We ran PBEsol on Rb2CuBiCl6 (P-3m1) and found that its lattice parameter along the a axis is 7.210 Å, its c-axis length is 6.198 Å, its calculated density is 3.905 g/cm3 and its average nearest-neighbor distance ⟨d_NN⟩ is 2.761 Å.

We ran PBE on orthorhombic TaNbAsP (Imm2) (+1% biaxial strain parallel to (001)) and found that its lattice parameter along the a axis is 3.425 Å, its lattice parameter b is 3.449 Å, its c-axis length is 11.50 Å, its calculated density is 9.281 g/cm3, its average nearest-neighbor distance ⟨d_NN⟩ is 2.574 Å and its shortest bond length from As to its first coordination sphere is 2.629 Å.

When orthorhombic HfSiO₄ (Cmmm) (+0.75% [001] uniaxial strain) is calculated with PBE, the lattice parameter along the a axis is 6.348 Å, the lattice parameter b is 6.559 Å, the c-axis length is 2.994 Å, the calculated density is 7.210 g/cm3, the average nearest-neighbor distance ⟨d_NN⟩ is 1.863 Å and the shortest bond length from Hf to its first coordination sphere is 2.048 Å. In experiments on unstrained HfSiO4 (hafnon, I41/amd), the density is 6.976 g/cm³ (X-ray).

We ran PBEsol on TiAs (P63/mmc) and found that its lattice parameter along the a axis is 3.603 Å, its c-axis length is 11.97 Å, its calculated density is 6.062 g/cm3, its average nearest-neighbor distance ⟨d_NN⟩ is 2.536 Å, its shortest bond length from As to its first coordination sphere is 2.509 Å and its longest As bond length in the first coordination shell is 2.618 Å. As measured, TiAs (P63/mmc) has a = 3.64, c = 12.06 Å (powder).

When cubic LaB₆ (Pm-3m) (P = 2.5 GPa) is calculated with PBEsol, the lattice parameter along the a axis is 4.112 Å, the calculated density is 4.866 g/cm3 and the average nearest-neighbor distance ⟨d_NN⟩ is 1.837 Å. Measurements on LaB6 (cubic, CsCl type, Pm-3m) at ambient pressure find a = 4.153 Å and a density of 4.72 g/cm³.

We ran PBE on trigonal SrZnO₂ (P3m1) (P = 0.5 GPa) and found that its lattice parameter along the a axis is 3.677 Å, its c-axis length is 5.804 Å, its calculated density is 4.521 g/cm3, its average nearest-neighbor distance ⟨d_NN⟩ is 2.090 Å and its mean distance d_avg of the 4 nearest atoms from the Sr site is 2.341 Å.

We ran r²SCAN+D3(BJ) on trigonal Sn₃S₂Se₄ (P3m1) and found that its lattice parameter along the a axis is 3.771 Å, its c-axis length is 18.39 Å, its calculated density is 5.399 g/cm3, its average nearest-neighbor distance ⟨d_NN⟩ is 2.656 Å, its shortest bond length from Sn to its first coordination sphere is 2.607 Å and its longest Sn bond length in the first coordination shell is 2.699 Å.

We ran PBEsol on rhombohedral IrCo (R-3m) and found that its lattice parameter along the a axis is 2.635 Å, its c-axis length is 12.42 Å, its calculated density is 16.76 g/cm3, its average nearest-neighbor distance ⟨d_NN⟩ is 2.568 Å, its shortest bond length from Co to its first coordination sphere is 2.568 Å and its longest Co bond length in the first coordination shell is 2.635 Å.

We ran PBE on cubic AsS (Fm-3m) and found that its lattice parameter along the a axis is 5.361 Å, its calculated density is 4.612 g/cm3 and its average nearest-neighbor distance ⟨d_NN⟩ is 2.681 Å. Experiment gives AsS (realgar, P21/c) a density of 3.56 g/cm³ (specific gravity).

We ran PBE on tetragonal Ni₂GaGe₄ (P4/mbm) and found that its lattice parameter along the a axis is 8.954 Å and its c-axis length is 2.757 Å.

When rhombohedral MgCd₃Hg₃Te₇ (R3m) is calculated with PBEsol, the lattice parameter along the a axis is 4.601 Å, the c-axis length is 78.50 Å, the calculated density is 6.427 g/cm3, the average nearest-neighbor distance ⟨d_NN⟩ is 2.810 Å, the shortest bond length from Hg to its first coordination sphere is 2.817 Å and the longest Hg bond length in the first coordination shell is 2.830 Å.

We ran PBE on tetragonal Cs₂IBr (P4/mmm) and found that its lattice parameter along the a axis is 4.531 Å, its c-axis length is 9.080 Å, its calculated density is 4.210 g/cm3 and its average nearest-neighbor distance ⟨d_NN⟩ is 3.896 Å.